{"formula": "OsCl₄ (osmium chloride)", "sg": "Cmmm, orthorhombic", "case": "antimony-on-osmium substitution (Sb_Os), 1 in 6", "xc": "rVV10", "largest spin moment on one atom [μB]": 1.240}
{"formula": "CuZrF₆ (copper zirconium fluoride)", "sg": "C2/m, monoclinic", "case": "(0 0 1) surface, 4.1 Å film", "xc": "r2SCAN+D3(BJ)-ATM", "largest spin moment on one atom [μB]": 0.800}
{"formula": "CrTi2ZrN4", "sg": "P4/mmm", "case": "Sn substituting for Zr, 1 in 4", "xc": "HSE", "largest spin moment on one atom [μB]": 2.679}
{"formula": "UAsTe", "sg": "P4/nmm, tetragonal", "xc": "SCAN+rVV10", "largest spin moment on one atom [μB]": 2.426, "lab value": "UAsTe (I4/mmm): ordered moment = 1.59 μB (for U, 4.2 K, neutron powder diffraction)"}
{"formula": "Ba₂NiF₆ (barium nickel fluoride)", "case": "slab cut parallel to the (0001) plane, about 9 Å thick (on the ordered crystal's own axes), with Pb for the outermost Ba", "xc": "HSE", "largest spin moment on one atom [μB]": 1.766}
{"formula": "CuMoO₄ (copper molybdenum oxide)", "sg": "Cmcm, orthorhombic", "xc": "rev-vdW-DF2", "largest spin moment on one atom [μB]": 0.609}
{"formula": "SrMnZrN₃ (strontium manganese zirconium nitride)", "sg": "P2₁/m, monoclinic", "case": "(0 1 0) surface, 9.9 Å film", "xc": "GGA-PBEsol", "remark": "doubtful", "largest spin moment on one atom [μB]": 1.320}
{"formula": "MgFe2O4", "sg": "P2/m", "xc": "r²SCAN", "remark": "doubtful: a label or description may not fit the structure that was computed", "largest spin moment on one atom [μB]": 3.784, "lab value": "MgFe2O4 (spinel, Fd-3m): ordered moment = 3.89 μB (for Fe, Fe3+ on tetrahedral A site, 14 mol% Mg on A sites, neutron diffraction)"}
{"formula": "Hf-Mn compound HfMn", "sg": "Fd-3m, cubic", "case": "titanium-on-hafnium substitution (Ti_Hf), 1 in 12", "xc": "r²SCAN", "remark": "doubtful: two programs disagree under PBEsol", "largest spin moment on one atom [μB]": 3.311}
{"formula": "LiH₂N", "case": "neutral hydrogen vacancy defect (v_H) in a sheet, 48-atom cell", "xc": "GGA-PBEsol", "remark": "doubtful: the result may have an error that comes from the set-up or the analysis", "largest spin moment on one atom [μB]": 0.268}
{"formula": "Mg₂TaN₃ (magnesium tantalum nitride)", "sg": "C2/m, monoclinic", "case": "molybdenum-on-tantalum substitution (Mo_Ta), 1 in 6", "xc": "HSE", "remark": "doubtful: differences from other cells or methods may come from unequal k-meshes, smearings or other settings", "largest spin moment on one atom [μB]": 0.548}
{"formula": "BaAg2IrF8", "sg": "P2/m", "xc": "HSE", "largest spin moment on one atom [μB]": 0.625}
{"formula": "K₂MoOF₅", "sg": "I4mm, tetragonal", "xc": "GGA-PBEsol", "largest spin moment on one atom [μB]": 0.413, "hole mass (harmonic mean over directions) [m_e]": 7.471}
{"formula": "Pd-Ni compound Pd₂Ni", "sg": "Immm, orthorhombic", "case": "(0 1 0) surface, 9.2 Å film", "xc": "HISS", "remark": "doubtful: the cells may be in different spin or electronic states, so their differences needn't come from the stated change", "largest spin moment on one atom [μB]": 1.614}
{"formula": "Na12P4SbSe15", "sg": "R3m", "xc": "SOGGA11", "largest spin moment on one atom [μB]": 0.187}
{"formula": "LiLa2MoO6", "sg": "P21/c", "xc": "HSE", "largest spin moment on one atom [μB]": 0.562}